{"compound": "MgV2O6", "space_group": "C2/m, monoclinic", "system": "biaxially strained by -0.8% in the (001) plane", "method": "DD-r²SCANH", "remark": "doubtful: this method may have relaxed the cell to another structure than the given one", "calculated band gap [eV]": 5.28}
{"compound": "Ti2VSi2", "space_group": "P4/mbm, tetragonal", "system": "uniaxial strain ε = -0.5% along [110]", "method": "DFT-r2SCAN", "calculated band gap [eV]": 0.00}
{"compound": "B2Al4AsSb5", "space_group": "P3m1", "system": "+4.5% shear strain between [0001] and [1-100]", "method": "DFT (LDA)", "calculated band gap [eV]": 0.00}
{"compound": "ordered InAs0.8Sb0.2", "space_group": "R3m, rhombohedral", "system": "pressure: 0.5 GPa", "method": "DFT-r2SCAN", "calculated band gap [eV]": 0.00}
{"compound": "Mg3Zn3S5Se", "space_group": "P3m1, trigonal", "method": "r²SCAN+D3(BJ)", "calculated band gap [eV]": 2.53}
{"compound": "ordered Sc0.2In0.6Ga0.2N", "space_group": "R3m, rhombohedral", "method": "DD-r²SCANH", "calculated band gap [eV]": 1.59}
{"compound": "Cs2LiInCl6", "space_group": "P-3m1, trigonal", "system": "uniaxial strain ε = +1.5% along [1-100]", "method": "DFT-PBEsol", "calculated band gap [eV]": 3.57}
{"compound": "rock-salt SrO", "space_group": "Fm-3m", "method": "DFT-PBEsol", "calculated band gap [eV]": 3.15, "experiment": "band gap 5.8 eV"}
{"compound": "2H-WSe2", "space_group": "P63/mmc, hexagonal", "system": "pressure: 1 GPa", "method": "rev-vdW-DF2", "calculated band gap [eV]": 0.87, "experiment": "WSe2 (layered bulk crystal, P63/mmc) at ambient pressure: band gap 1.32 eV (scanning tunnelling spectroscopy)"}
{"compound": "Hf3SnS8", "space_group": "P2, monoclinic", "method": "evGW@r²SCAN", "calculated band gap [eV]": 1.23}
{"compound": "Ti2Sn2PtS10", "space_group": "P-3m1, trigonal", "system": "in the unit cell of Zr2Sn2PtS10", "method": "LAK", "calculated band gap [eV]": 0.59}
{"compound": "MgZn3Se3Te", "space_group": "Pmm2", "method": "AM05+U", "calculated band gap [eV]": 1.42}
{"compound": "ordered Sc0.25Ga0.25Al0.5N", "space_group": "P3m1, trigonal", "system": "uniaxial strain ε = -1.5% along [0001]", "method": "r²SCAN0", "calculated band gap [eV]": 5.18}
{"compound": "NaBaSF", "space_group": "P4/nmm", "method": "DFT-HSE06", "calculated band gap [eV]": 4.34}
{"compound": "Ni2B", "space_group": "I4/mcm, tetragonal", "system": "biaxially strained by +1% in the (001) plane", "method": "HSE03", "calculated band gap [eV]": 0.00, "experiment": "unstrained Ni2B (I4/mcm): band gap 0 eV (metallic, no gap)"}
{"compound": "CaCo2SiSb", "space_group": "I4mm", "system": "+1.2% biaxial strain in the (001) plane", "method": "DFT-HSE06", "calculated band gap [eV]": 0.00}
{"compound": "CeSnO4", "space_group": "P4/mmm, tetragonal", "method": "DFT-HSE06", "calculated band gap [eV]": 2.07}
{"compound": "ordered NaAlS0.5Te0.5Se", "space_group": "C2, monoclinic", "system": "in the unit cell of Ag2Al2STeSe2", "method": "DFT-r2SCAN", "calculated band gap [eV]": 3.36}
{"compound": "BAlPSb", "space_group": "R3m, rhombohedral", "method": "M06-SX", "calculated band gap [eV]": 1.24}
{"compound": "SrZn2Ga3", "space_group": "P6/mmm, hexagonal", "method": "DFT-PBEsol", "calculated band gap [eV]": 0.00}
{"compound": "Y2PdN2", "space_group": "I4/mmm, tetragonal", "method": "HISS+SOC", "remark": "doubtful", "calculated band gap [eV]": 0.61}
{"compound": "HfSnS4", "space_group": "P-3m1, trigonal", "system": "+1.5% (0001) biaxial strain, out-of-plane dimension fixed", "method": "HSE06+D3(BJ)", "calculated band gap [eV]": 1.93}
{"compound": "NaZrRhSn", "space_group": "F-43m, cubic", "method": "PBEsol+DMFT", "calculated band gap [eV]": 1.08}
{"compound": "Cu2Si", "space_group": "Immm", "method": "HISS", "calculated band gap [eV]": 0.00}